Calculated properties

- Cr2SiTe6 [P-3m1]: rev-vdW-DF2 lattice constant a 3.814 Å, lattice constant c 18.52 Å
- orthorhombic GaAl$_{2}$As$_{3}$ [Imm2]: PBEsol lattice constant a 4.013 Å, lattice constant b 12.04 Å, lattice constant c 5.674 Å
- MgCdCl4 [C2/m]: PBE+D3(BJ) lattice constant a 11.84 Å, lattice constant b 3.722 Å, lattice constant c 6.497 Å, density 3.286 g/cm³, mean distance to the nearest neighbour 2.538 Å, β of the conventional cell 100.6 °
- trigonal ordered WS$_{0.5}$Se$_{1.5}$ [P3m1], point defect P$_{\mathrm{Se}}$ (site 2 of 3), 1 in every 12 substituted: rev-vdW-DF2 lattice constant a 3.274 Å, lattice constant c 12.71 Å, mean distance from the doped site to its 3 nearest neighbours 2.435 Å, change in volume per atom -1.317 %
- tetragonal ordered Hf$_{0.5}$Zr$_{0.5}$N [P4/mmm]: PBEsol lattice constant a 3.198 Å, lattice constant c 4.523 Å
- monoclinic SnGeSi [C2]: PBEsol lattice constant a 7.184 Å, lattice constant b 12.50 Å, lattice constant c 4.104 Å, density 4.818 g/cm³, mean distance to the nearest neighbour 2.468 Å, mean distance from Sn to its 4 nearest neighbours 2.688 Å
- orthorhombic TiTaSi$_{4}$ [F222]: r2SCAN lattice constant a 4.788 Å, lattice constant b 8.299 Å, lattice constant c 8.589 Å
- WNbTe4, P-for-Te substitution (P_Te) (next to 1 Nb and 2 W) in a sheet, under +3% of biaxial strain in its plane, 1 in 24: PBE lattice constant a 3.713 Å, lattice constant b 6.434 Å, height between the outermost atoms 3.745 Å, mean distance from the doped site to its 3 nearest neighbours 2.484 Å, change in area per atom 0.000 %
- SnSi4C3Ge2 [P3m1]: r2SCAN lattice constant a 3.488 Å, lattice constant c 14.61 Å
- V6SnSb [Pm-3], Bi substituting for Sn, 1 in 4: PBE lattice constant a 4.956 Å, mean distance from the doped site to its 12 nearest neighbours 2.812 Å, change in volume per atom 0.477 %
- Y3Au3Sb4 [I-43d]: r2SCAN lattice constant a 9.906 Å [measured: a = 9.818 Å (X-ray diffraction)]
- tetradymite-type Sb2SeTe2 [R-3m]: PBE+D3(BJ) lattice constant a 4.181 Å, lattice constant c 29.24 Å, density 6.503 g/cm³, mean distance to the nearest neighbour 2.981 Å, mean spacing of the layers 9.746 Å [measured: a = 4.178, c = 29.896 Å (rhombohedral tetradymite, 300 K, hexagonal setting, powder XRD)]
- tetragonal ordered W$_{0.5}$Mo$_{0.5}$GeSi [P4mm]: PBE lattice constant a 3.282 Å, lattice constant c 8.083 Å, density 9.177 g/cm³, mean distance to the nearest neighbour 2.643 Å, shortest distance between two atoms 2.630 Å
- tetragonal ordered Si$_{1.5}$Ge$_{0.5}$C [I$\bar{4}$m2], point defect Ga$_{\mathrm{Si}}$ (next to 4 C), 1 in every 15 substituted: PBE lattice constant a 3.286 Å, lattice constant c 15.03 Å, mean distance from the doped site to its 4 nearest neighbours 2.090 Å, change in volume per atom 1.182 %
- rhombohedral InSbTe$_{3}$ [R3m]: PBE+D3(BJ) lattice constant a 4.275 Å, lattice constant c 29.16 Å, density 6.686 g/cm³, mean distance to the nearest neighbour 2.985 Å, mean spacing of the layers 9.721 Å
- tetragonal NaAgTe [P4/nmm]: PBE lattice constant a 4.581 Å, lattice constant c 7.502 Å
- rhombohedral YSc$_{3}$InN$_{5}$ [R3m], point defect Si$_{\mathrm{N}}$ (site 4 of 5), 1 in every 15 substituted: r2SCAN lattice constant a 3.335 Å, lattice constant c 40.17 Å, mean distance from the doped site to its 6 nearest neighbours 2.527 Å, change in volume per atom 4.586 %
- alpha-cristobalite SiO$_{2}$ [P4$_{3}$2$_{1}$2], point defect Sn$_{\mathrm{Si}}$, 1 in every 8 substituted: PBEsol (remark: doubtful) lattice constant a 5.106 Å, lattice constant c 7.162 Å
- tetragonal Nb$_{3}$B$_{2}$ [P4/mbm], point defect W$_{\mathrm{Nb}}$ (6-fold site), 1 in every 18 substituted: PBE lattice constant a 6.200 Å, lattice constant c 3.291 Å, mean distance from the doped site to its 6 nearest neighbours 2.446 Å, change in volume per atom -0.567 %
- Ba2FeNbO6 [P4/mmm]: PBEsol (remark: not the ground state) lattice constant a 3.986 Å, lattice constant c 8.204 Å
- orthorhombic Ba$_{3}$Ti$_{2}$SnO$_{9}$ [Cmm2]: r2SCAN lattice constant a 5.696 Å, lattice constant b 17.09 Å, lattice constant c 4.122 Å
- PdSeS [Pca21], As substituting for S, 1 in 8: PBEsol lattice constant a 6.882 Å, lattice constant b 5.782 Å, lattice constant c 5.722 Å, mean distance from the doped site to its 3 nearest neighbours 2.436 Å, change in volume per atom -5.889 %
- trigonal CoNiTe$_{2}$ [P$\bar{3}$m1], point defect Sb$_{\mathrm{Te}}$, 5.56% Sb-doped: PBE lattice constant a 3.993 Å, lattice constant c 5.287 Å, change in volume per atom -0.337 %
- tetragonal ordered Ge$_{0.5}$SiSn$_{0.5}$C [I$\bar{4}$m2]: PBE lattice constant a 3.519 Å, lattice constant c 15.33 Å
- hexagonal HfC [P6$_{3}$mc], point defect N$_{\mathrm{C}}$ (4-fold site), 1 in every 16 substituted: PBEsol lattice constant a 3.717 Å, lattice constant c 9.920 Å, mean distance from the doped site to its 4 nearest neighbours 2.131 Å, change in volume per atom 4.792 %
- monoclinic ordered Mg$_{0.5}$Zn$_{0.5}$O [C2/m], point defect Sb$_{\mathrm{Mg}}$ (site 2 of 2), 1 in every 6 substituted: r2SCAN lattice constant a 16.07 Å, lattice constant b 3.077 Å, lattice constant c 5.290 Å, mean distance from the doped site to its 6 nearest neighbours 2.309 Å, change in volume per atom 7.969 %
- orthorhombic CdMnTe$_{2}$ [Pmn2$_{1}$]: PBE (remark: not the ground state) lattice constant a 4.585 Å, lattice constant b 7.867 Å, lattice constant c 7.487 Å, density 5.196 g/cm³, mean distance to the nearest neighbour 2.762 Å, shortest distance between two atoms 2.722 Å
- monoclinic As$_{3}$SbSe$_{2}$Te$_{4}$ [Pm]: PBEsol lattice constant a 6.900 Å
- monoclinic LaGd$_{3}$O$_{6}$ [Pm], point defect As$_{\mathrm{O}}$ (site 1 of 6), 1 in every 18 substituted: PBE lattice constant a 6.262 Å, lattice constant b 3.787 Å, lattice constant c 6.729 Å, mean distance from the doped site to its 12 nearest neighbours 3.043 Å, change in volume per atom 6.267 %
- trigonal In$_{5}$GaP$_{5}$Sb [P3m1], point defect Si$_{\mathrm{Ga}}$, 1 in every 4 substituted: PBE lattice constant a 4.244 Å, lattice constant c 20.80 Å, mean distance from the doped site to its 4 nearest neighbours 2.391 Å, change in volume per atom -0.077 %
- trigonal CdZn$_{2}$Se$_{3}$ [P3m1]: PBE lattice constant a 4.156 Å, lattice constant c 10.26 Å, density 5.193 g/cm³, mean distance to the nearest neighbour 2.512 Å, shortest distance between two atoms 2.474 Å
- triclinic ordered GaTe$_{0.75}$S$_{0.25}$ [P1], point defect Fe$_{\mathrm{Ga}}$ (site 4 of 4), 1 in every 16 substituted: r2SCAN+D3(BJ) lattice constant a 3.957 Å, lattice constant b 6.826 Å, lattice constant c 8.630 Å, mean distance from the doped site to its 4 nearest neighbours 2.550 Å, change in volume per atom -0.339 %